Computed values

When monoclinic Ga6Se5S (space group Cm, #8) is calculated with HSE06@PBE, the calculated band gap is 1.60 eV.
We ran GGA-PBEsol on rhombohedral Ni4AuCuSn2 (space group R-3m, #166) ((0001) in-plane biaxial strain of +3%) and found that its calculated band gap is 0.00 eV.
We ran MACE-MPA-0 (machine-learned potential) on rhombohedral NiAgCu2 (space group R3m, #160) (uniaxial ε_[0001] = +2%, ε⊥ = 0) and found that its energy relative to the unstrained cell is 3.191 meV/atom and its uniaxial stress, positive in tension is 3.710 GPa.
We ran PET-OMAD-S (machine-learned potential) on rhombohedral ordered Cd0.5Hg0.5Se0.5Te0.5 (space group R3m, #160) (uniaxially strained by +0.5% along [0001]) and found that its energy relative to the unstrained cell is 0.142 meV/atom and its uniaxial stress, positive in tension is 0.278 GPa.
When a sheet of TiVHfS6 is calculated with GGA-PBE, the magnetic moment is 0.11 μB/atom.
We ran GFN1-xTB (tight binding) on zinc-blende gallium monoarsenide (space group F-43m, #216) ((001) in-plane biaxial strain of -1.5%) (remark: without LO-TO splitting) and found that its highest zone-center phonon is 219 cm-1. Experiment gives unstrained GaAs (F-43m) a highest zone-centre phonon of 268.2 cm⁻¹ (far-infrared ellipsometry).
When monoclinic Ba2BiSbS6 (space group C2/m, #12) (uniaxial ε_[100] = +4.5%, ε⊥ = 0) is calculated with GGA-PBE, the energy relative to the unstrained cell is 12.63 meV/atom and the uniaxial stress, positive in tension is 3.172 GPa.
When Sr2MgMoO6 (space group I4/m) is calculated with GGA-PBEsol (remark: without LO-TO splitting), the highest zone-center phonon is 807 cm-1.
When rhombohedral ordered Hf0.2Zr0.8Se2 (space group R-3m, #166) is calculated with MACE-MPA-0 (machine-learned potential) (remark: without LO-TO splitting), the highest zone-center phonon is 158 cm-1.
When an isolated sheet of ZrSnS2Se2 (in-plane εxx = εyy = +1%) is calculated with LDA (VWN), the density of states within about 0.2 eV of the Fermi level is 0.160 states/eV per atom.
We ran PW91 on trigonal dicalcium nitride hydride (Ca2NH) (space group P-3m1, #164) (under +4.5% shear between [11-20] and [1-100]) and found that its energy relative to the unstrained cell is 4.783 meV/atom and its shear stress is 2.069 GPa.
When Mg (space group Fm-3m) is calculated with PET-OMAD-S (machine-learned potential), the volume is 22.5 Å³/atom. Measurements on Mg (P63/mmc) find a volume of 23.24 Å³/atom (diffraction).
When orthorhombic SrBi (space group Cmcm, #63) is calculated with MACE-MPA-0 (machine-learned potential) (remark: doubtful: it relaxed to a cell whose proportions differ from the given one's by over 8%), the volume is 38.8 Å³/atom.
We ran GGA-PBE on cubic perovskite SrNbO3 (5 GPa) and found that its density of states within about 0.2 eV of the Fermi level is 0.239 states/eV per atom.
We ran PET-OMat-S (machine-learned potential) on cubic AuMn (space group Pm-3m, #221) (remark: not the ground state) and found that its volume is 16.6 Å³/atom.
We ran GGA-PBEsol on MgCNi3 (space group Pm-3m) (at 9 GPa) and found that its density of states within about 0.2 eV of the Fermi level is 0.836 states/eV per atom.